Calculated properties

DFT (PBEsol) run on YbSn (space group P4/mmm) finished: modulus of rigidity = 31 GPa, E = 78 GPa
r2SCAN meta-GGA run on AlB12C6N10 (space group Amm2) finished: modulus of rigidity = 86 GPa, E = 208 GPa
r2SCAN meta-GGA run on MoO3 (space group No. 26) (remark: no self-trapped carrier was found) finished: stabilization energy due to electron self-trapping = 0.00 eV
HSE06 hybrid DFT run on La2MgO4 (space group No. 139) finished: average volume per atom = 14.6 Å³/atom
r2SCAN meta-GGA run on Nb6Ni16Si7 (space group No. 225) finished: incompressibility = 237 GPa
r2SCAN meta-GGA run on Hf12N13 (space group P-1), (-131) surface finished: surface energy γ = 1.66 J m-2
r2SCAN meta-GGA run on Zr7TiNi7As8H (space group No. 6) finished: theoretical density = 7.79 g/cm³, decomposition energy ΔE_d (compound minus competing phases) = 53 meV atom⁻¹, cohesion energy = 5.18 eV per atom, N(E_F) = 0.45 per eV per atom
r2SCAN+rVV10 run on PtTe (space group R-3m) finished: incompressibility = 53 GPa
HSE06 hybrid DFT run on LuPuO4 (space group No. 12) finished: computed E_gap = 1.68 eV
r2SCAN meta-GGA run on NiAs-type PtPb finished: modulus of rigidity = 34 GPa, E = 92 GPa
r2SCAN meta-GGA run on SrLa3Sc2Ir2O12 (space group No. 1) (remark: the magnetic order is undecided) finished: maximum on-site magnetic moment = 0.27 Bohr magnetons, magnetic polarization J = 0.05 T, magnitude of the spin polarization at the Fermi level = 96 %, energetic preference for ferromagnetism over the lowest-lying alternative ordering = 2 meV per magnetic atom
HSE06 hybrid DFT run on Ba2Fe2O5 (space group No. 123) finished: ΔE_f = -2.23 eV per atom
r2SCAN meta-GGA run on SrBeF4 (space group No. 88) finished: ΔE_f = -3.92 eV per atom
r2SCAN meta-GGA run on YNi3Cu2(10-10) (space group No. 191), no spin finished: surface energy γ = 1.90 J m-2
r2SCAN+rVV10 run on OsSbS (space group Fdd2) finished: modulus of rigidity = 107 GPa, E = 264 GPa
r2SCAN meta-GGA run on Zr3PdBi7 (space group No. 62) finished: incompressibility = 81 GPa
r2SCAN meta-GGA run on Mo2Pd (space group No. 12), no spin finished: theoretical density = 10.72 g/cm³, cohesion energy = 5.13 eV per atom, N(E_F) = 0.66 per eV per atom
r2SCAN meta-GGA run on Th10Pt8Sn5 (space group No. 42) (remark: the magnetic order is undecided) finished: maximum on-site magnetic moment = 0.05 Bohr magnetons, magnetic polarization J = 0.01 T, magnitude of the spin polarization at the Fermi level = 1 %, energetic preference for ferromagnetism over the lowest-lying alternative ordering = 1 meV per magnetic atom
r2SCAN meta-GGA run on TaNbSi (space group No. 189) finished: average volume per atom = 16.3 Å³/atom
SCAN run on Sr2Ir3O9 (space group No. 63) finished: maximum on-site magnetic moment = 0.67 Bohr magnetons, magnetic polarization J = 0.00 T, energetic preference for ferromagnetism over the lowest-lying alternative ordering = -34 meV per magnetic atom
HSEsol run on Ca2ZnN2 (space group No. 139) finished: net spin moment = 0.00 μB per atom
HSE06 hybrid DFT run on BiTaO4 (space group Pnna) finished: computed smallest direct gap = 4.49 eV, computed band-gap energy (incl. SOC) = 4.18 eV [measured: BiTaO4 (phase not stated): band gap 2.6 eV; BiTaO4 (P-1): band gap 3.06 eV (powder, UV-vis diffuse reflectance)]
HSEsol run on NaBiCu23As7S32 (space group No. 111) finished: theoretical density = 4.61 g/cm³, decomposition energy ΔE_d (compound minus competing phases) = 26 meV atom⁻¹
r2SCAN+rVV10 run on CsAsSe6 (space group No. 31) finished: net spin moment = 0.00 μB per atom